crystal	symmetry	case	method	remark	cell volume per atom [Å^3/atom]	measured
La4Ag2InGa	R-3m	-	PBEsol	-	27.1	-
HgGaCl4	P-1, No. 2	-	PET-MAD-S 1.6+D3(BJ) (machine-learned potential)	-	26.9	-
Cs2Zn2SbP	P-6m2, No. 187	-	TPSS	-	32.6	-
CuSbF6	Fm-3m	-	SCAN+rVV10	-	16.0	-
Cu4SnGeTe6	Cm	-	r2SCAN	-	27.8	-
TaNbSbO7F	Amm2, No. 38	-	PBEsol	-	12.0	-
dimagnesium carbide (Mg2C)	Fm-3m, No. 225	uniaxial [111] strain of +2%	r2SCAN	-	13.4	-
Au4In3Sb	Fmmm	-	r2SCAN	-	23.0	-
MgZrPd2	Fm-3m, No. 225	-	HSE03	-	17.3	-
ScGa2	P6/mmm, No. 191	-	TM	-	17.1	ScGa2 (Imma): volume = 18.06 Å³/atom (diffraction)
Ni5GaP	P4/mmm, No. 123	-	PBEsol	-	11.2	-
TaPd5Si	P4/mmm, No. 123	-	r²SCAN+D3(BJ)-ATM	-	15.1	-
hexagonal germanium oxide	-	-	rigid-ion Morse (force field)	-	16.6	volume = 13.54 Å³/atom (298 K, diffraction)
C12H4I4O2S4	P-1, No. 2	at a pressure of 1.5 GPa	optPBE-vdW	-	16.1	C12H4I4O2S4 (P-1) at ambient pressure: volume = 17.76 Å³/atom (300 K, diffraction)
Cr4FeAl2O	P-3m1, No. 164	-	SevenNet-0 (machine-learned potential)	doubtful: it relaxed to a cell whose proportions differ from the given one's by over 8%	12.0	-
Ba2OHI	C2/m	-	MACE-MPA-0 (machine-learned potential)	-	29.8	-
LaPdSi2	Cmcm, No. 63	+1.5% biaxial strain parallel to (001)	CHGNet 0.3.0 (machine-learned potential)	-	20.0	-
wurtzite zinc(II) oxide	-	+2.4% biaxial strain parallel to (10-10)	SCAN+rVV10	-	12.0	unstrained ZnO (P63mc): volume = 11.90 Å³/atom (293 K, diffraction)
Ca3Sc2Cr2As2O5	I4/mmm	-	SevenNet-l3i5 (machine-learned potential)	-	16.3	-
WTiTe4	Cmm2	-	rev-vdW-DF2	-	26.3	-
Ti3VS3Se5	P3m1, No. 156	uniaxial [1-100] strain of -1.5%	rev-vdW-DF2	-	20.1	-
Co6Cu	C2/m, No. 12	-	EAM (force field)	-	11.2	-
Ba2WAgO6	C2/m, No. 12	-	r2SCAN	-	14.7	-
CdBrI	P63mc, No. 186	at a pressure of 4 GPa	r²SCAN+D3(BJ)	-	28.6	-